Computed values

r2SCAN+rVV10 gives MnCo2Ga3 (P4/mmm) a magnetization M of 0.43 Bohr magnetons per atom.
GGA-PBEsol gives Sc4InN2S (P-6m2) (on the lattice of Sc4InC2S) (remark: doubtful) a bulk resistivity at room temperature of 31.6 μΩ-cm.
GGA-PBEsol gives CsO3Cl (R3m) (remark: without LO-TO splitting) a highest Γ-point phonon frequency of 898 1/cm.
r²SCAN predicts that ZrNi5 (Cmmm) (+1.6% uniaxial strain along [010]) has a lowest zone-centre optic mode frequency (negative when imaginary) of 136.4 1/cm.
r²SCAN predicts that In2Al5As4Bi3 (R3m) (+0.8% uniaxial strain along [1-100]) has a lowest zone-centre optic mode frequency (negative when imaginary) of 18.21 1/cm.
HSE gives Cs2CaTeS (Ima2) an average distance between S and its 2 nearest neighbours of 2.708 angstrom.
MS-B86bl gives SrVO2 (R-3m) (remark: not the ground state) a computed bandgap of 0.28 eV.
r²SCAN predicts that Na2HgBi (Cmcm) (on the lattice of Na2AuBi) (remark: without LO-TO splitting) has a highest Γ-point phonon frequency of 190 1/cm.
HSEsol predicts that Ni9CuAg2 (C2/m) (remark: doubtful: the cell isn't fully relaxed) has a D(E) averaged from about 0.4 eV below to about 0.4 eV above EF of 0.220 states/eV per atom, a spin polarisation of the electronic states near the Fermi level of 0.88 %, a largest local magnetic moment (spin contribution) of 1.087 μB and an energy relative to the composition-weighted average of Ni3Cu and Ni3Ag in their R-3m forms of -4.559 meV/atom.
B3PW91 gives Ge3Si7 (I-4m2) a computed Eg^dir of 1.479 eV.
SevenNet-l3i5 (machine-learned potential) predicts that PrTeF (P4/nmm) has an atomic volume of 23.1 Å3/atom.
GGA-PBEsol predicts that Gd3CoSn (Pm-3m) has a computed bandgap of 0.00 eV.
GGA-PBEsol gives ScCuOTe (P4/nmm) an atomic volume of 16.4 Å3/atom.
GGA-PBEsol gives SrLa2PbO6 (R-3) a me* of 0.60 mₑ.
PET-OMat-S (machine-learned potential) predicts that Hf3Zn2In (P4/mmm) (remark: without LO-TO splitting) has a highest Γ-point phonon frequency of 177 1/cm.
PBE0 gives Ca4OS3 (Pmn21) (+3.6% shear strain between [100] and [010]) (remark: without LO-TO splitting) a highest Γ-point phonon frequency of 379 1/cm.
MACE-MPA-0 (machine-learned potential) gives La3Y3Zn3AlTl2 (Imm2) (remark: without LO-TO splitting) a highest Γ-point phonon frequency of 205 1/cm.
PET-OMAD-S (machine-learned potential) predicts that Mg3BN3 (P63/m) (at 3 GPa) has an atomic volume of 9.9 Å3/atom. Measurements on Mg3BN3 (P63/mmc) at ambient pressure find a volume of 12.46 Å³/atom (diffraction).
r2SCAN+rVV10 gives CoGe2 (Cmce) a computed bandgap of 0.00 eV. In experiments on CoGe2 (phase not stated), the band gap is 0 eV (metallic, no gap).
DFT-LDA predicts that Sc4P3Se (Pm-3m) has a formation enthalpy of -1.69 eV per atom.
r²SCAN predicts that MgCu2SnTe4 (I-42m) has a computed bandgap of 0.38 eV.
DFT-LDA predicts that HfTi3Ga2N2 (P3m1) (remark: doubtful: it includes the strain energy of another functional's geometry) has a formation enthalpy of -1.42 eV per atom.
HSE predicts that HfPt2Ag (I4/mmm) has an atomic volume of 16.6 Å3/atom.
HISS predicts that FrAu2CuTe2 (C2/m) has a computed bandgap of 1.79 eV.